Simulation summary

wurtzite ZnS in P63mc / PBEsol / volume 19.3 Å³ per atom [expt.: volume = 19.81 Å³/atom (diffraction)]
CoPdSbAs in Pmm2, No. 25, under biaxial strain of +1.2% in the (001) plane / PET-OMAD-S (machine-learned potential) / energy relative to the unstrained cell 2.241 meV/atom / mean in-plane stress, positive in tension 1.757 GPa
BaPbO2S in P4/mmm, No. 123 / PW91 (remark: doubtful) / density of states within about 0.2 eV of the Fermi level 0.281 states/eV per atom
rock-salt NbC / PBEsol / elastic constant C44 170.7 GPa / Poisson's ratio (Hill average) 0.228 / longitudinal speed of sound in a polycrystal 8.755 km/s / transverse speed of sound in a polycrystal 5.195 km/s / elastic Debye temperature 770.1 K [expt.: C44 = 150 GPa (rock salt, single crystal), Poisson's ratio = 0.229, Debye temperature = 740 K (NaCl type, from elastic constants)]
SnP3 in R-3m, No. 166 / PBEsol / density of states within about 0.2 eV of the Fermi level 0.232 states/eV per atom
alpha-Ga2O3 in R-3c / HSE03 / calculated band gap 4.66 eV [expt.: band gap = 5.1 eV (α, corundum)]
Sr2RuNbO6 in I4/m, No. 87 / PBEsol+D3(BJ)-ATM / net moment 0.10 μB per atom
Ba2TiTaO6 in P4/mmm, No. 123, same cell size and shape as Pb2TiTaO6 / r2SCAN / mean distance to the nearest neighbour 2.151 Å / mean distance from the Ba site to its 12 nearest neighbours 2.835 Å
LiCl in I4/mmm, No. 139 / B3LYP / calculated band gap 7.35 eV [expt.: LiCl (phase not stated): band gap = 9.4 eV (minimum gap)]
zinc-blende CuCl in F-43m, No. 216 / GFN1-xTB (tight binding) / bulk modulus 60 GPa [expt.: bulk modulus = 38.1 GPa (powder, high-pressure neutron diffraction)]
GaCrP in P-62m, No. 189, uniaxially strained by +1.6% along [1-100], zero transverse strain / PBEsol / density of states within about 0.2 eV of the Fermi level 0.788 states/eV per atom / spin polarisation near the Fermi level -2.94 % / largest spin moment on one atom 0.758 μB / energy relative to the unstrained cell 1.847 meV/atom / uniaxial stress, positive in tension 2.827 GPa
Pb2SSe in P4/nmm / PBEsol / volume 27.1 Å³ per atom
ZrHfO4 in I-4m2, on the lattice of ZrTiO4 / PBE / calculated smallest direct gap 4.445 eV
Ti3Co3SnSi2 in P-62m, No. 189 / MACE-MPA-0 (machine-learned potential) / elastic constant C44 95.41 GPa / Poisson's ratio (Hill average) 0.315 / longitudinal speed of sound in a polycrystal 6.257 km/s / transverse speed of sound in a polycrystal 3.253 km/s / elastic Debye temperature 447.6 K
YSc2InN4 in I-4m2, +2% biaxial strain in the (001) plane / LAK / calculated smallest direct gap 1.356 eV
InGaZnO4 in R3m, No. 160, [0001] axis strained uniaxially by -3% / PBEsol / mean transverse strain 1.053 %